r²SCAN-L predicts that the niobium molybdenum sulfide NbMoS$_{4}$ [R$\bar{3}$m] (1:1 superlattice) (remark: doubtful: it includes the strain energy of another functional's geometry) has an enthalpy of formation of -0.92 eV atom⁻¹.

MACE-MPA-0 (machine-learned potential) predicts that the strontium calcium indium antimonide Sr$_{2}$CaIn$_{2}$Sb$_{4}$ [C2/m] has a Hill shear modulus of 11.35 GPa, an E$_{Hill}$ of 29.75 GPa, a Γ-point frequency of the computational cell's topmost phonon branch of 169.4 cm⁻¹, a Poisson's ratio ν$_{H}$ in the Hill approximation of 0.311, a v$_{L}$ (polycrystal) of 2.806 km/s and a polycrystalline shear wave velocity of 1.470 km/s.

v2-sregTM gives Mg$_{4}$TiIn intermetallic [Amm2] a net magnetic moment μ of 0.26 Bohr magnetons per atom.

vdW-DF-C09 predicts that HfZrTi2Te8 [P2/m] (1 + 1 superlattice) has a density of states within about 0.4 eV of the Fermi energy of 0.444 states/eV per atom.

hybrid DFT (HSE06) gives ErPdAsP [P4/nmm] a net magnetic moment μ of 0.57 Bohr magnetons per atom.

LAK predicts that PbHfO3 [Amm2] has a computed bandgap of 3.34 eV. Experiment gives PbHfO3 (perovskite, Pbam) a band gap of 3.4 eV (optical measurement).

DFT (r2SCAN) predicts that Sc2SbS [R-3m] has an a-axis lattice constant of 3.886 Å, a c-axis lattice parameter of 19.55 Å, a density ρ of 4.751 g/cm3, an avg. NN distance r$_{NN}$ of 2.720 Å and a mean nearest-neighbour (NN) distance of antimony for a coordination number of 6 of 2.889 Å.

revTPSS gives Cr6CoRh [Pm-3] (1 + 1 superlattice) a net magnetic moment μ of 0.35 Bohr magnetons per atom.

SevenNet-l3i5 (machine-learned potential) gives Si$_{2}$Ge$_{2}$N$_{4}$SO [Cm] (1:1 superlattice) a Debye temperature from elastic constants of 563.1 K.

hybrid DFT (HSE06) gives HgCN$_{2}$ [R$\bar{3}$m] a computed bandgap of 1.78 eV.

DFT (r2SCAN) predicts that YScAu2Cd2 [P4mm] (2 + 2 superlattice) has an enthalpy of formation of -0.57 eV atom⁻¹.

DFT (r2SCAN) predicts that Hf$_{2}$Zr$_{2}$RuRh$_{3}$ intermetallic [Cm] (2:2 superlattice) has a computed bandgap of 0.00 eV.

MACE-MPA-0 (machine-learned potential) predicts that MgCo$_{2}$In intermetallic [P4/mmm] has a cell volume per atom of 14.7 Å³ per atom.

G0W0+BSE gives the potassium chloride KCl an E$_{B}$ of the lowest-lying direct exciton of 1.113 eV, an E$_{opt}$ (first bright exciton) of 7.299 eV and a n at 589 nm including e–h interaction of 1.583. Experiment gives it an exciton binding energy of 0.9 eV and a refractive index of 1.49 (at 1064 nm).

DFT (r2SCAN) gives SrAu$_{2}$Sn$_{2}$ intermetallic [P4/nmm] a cell volume per atom of 25.2 Å³ per atom.

HSE06+D3(BJ) predicts that the tantalum niobium sulfide TaNbS [P2$_{1}$/m] (2:2 superlattice) has a computed bandgap of 0.00 eV.

DFT (r2SCAN) gives Hf$_{3}$Zr$_{3}$GeBi$_{2}$ [P3] (2:2 superlattice) an enthalpy of formation of -0.37 eV atom⁻¹.

BEEF-vdW gives Au$_{4}$Ni intermetallic [I4/mmm] (remark: doubtful: the average over energy may be far from the value at the Fermi level itself, and can even change the other way) a density of states within about 0.4 eV of the Fermi energy of 0.683 states/eV per atom.

DFT (PBEsol) predicts that YNi$_{2}$In intermetallic [Pmma] has a cell volume per atom of 17.2 Å³ per atom.

HSE06@PBE gives BaHI [P4/nmm] a computed bandgap of 3.64 eV.

PET-OMAD-S (machine-learned potential) predicts that the magnesium aluminum selenide MgAl$_{2}$Se$_{4}$ [I$\bar{4}$] has a Hill shear modulus of 18.58 GPa, an E$_{Hill}$ of 47.31 GPa, an elastic tensor component C$_{11}$ of 50.53 GPa, an elastic tensor component C$_{12}$ of 20.98 GPa, an elastic tensor component C$_{13}$ of 30.28 GPa and an elastic tensor component C$_{33}$ of 50.45 GPa.

hybrid DFT (HSE06) gives CsKAu2Cl8 [P-1] (2 + 2 superlattice) a density ρ of 3.630 g/cm3, an avg. NN distance r$_{NN}$ of 2.488 Å, an a-axis lattice constant of 5.970 Å, a b-axis length of 7.041 Å, a c-axis lattice parameter of 20.72 Å and a mean nearest-neighbour (NN) distance of potassium for a coordination number of 10 of 3.544 Å.

DFT (PBEsol) gives HfRh$_{2}$AsP [P3m1] (1:1 superlattice) an enthalpy of formation of -0.83 eV atom⁻¹.

SevenNet-l3i5 (machine-learned potential) gives NbVC2 [Pmmn] (2 + 2 superlattice) a bulk elastic modulus of 301 GPa.